The (101̄1) facet of hexagonal rubidium carbonate (Rb₂CO₃) (P6₃/mcm) (6.1 Å thin film) was studied in revPBE, where its calculated bandgap energy equals 2.07 eV.
Within PBEsol, Sn3SiGe4 (P3m1) is found to have an atomic volume of 26.6 Å³ per atom.
An ultrathin sheet of 3R-tungsten disulfide (2L) was studied in LDA (remark: doubtful), where its electron affinity χ equals 3.74 eV.
cubic K2SiF6 (Fm-3m) was studied in PET-MAD-S 1.6 (machine-learned potential), where its ΔEf equals -3.44 eV atom⁻¹. As measured, K2SiF6 (Fm-3m) has a formation enthalpy of -2956 kJ/mol, or -3.404 eV/atom (298.15 K, National Bureau of Standards evaluated thermochemical data).
Within MACE-MPA-0 (machine-learned potential), tetragonal BaO₆PbRuSn (I4̄) is found to have a frequency of the highest optical mode at Γ in the computed cell of 621.6 1/cm.
TiTaC2 (P2/m) was studied in r²SCAN, where its ΔEf equals -0.95 eV atom⁻¹.
Within PBEsol, an ultrathin sheet of monoclinic HfS₆TaZr (Cm) (1-layer) is found to have a density of electronic states g(E) within roughly 0.2 eV on either side of the Fermi level of 0.309 states/eV per atom.
Within PBEsol, the (11-20) surface of NaBa3N (P63/mmc) (16.7 Å film) is found to have a work function φ of 2.54 eV.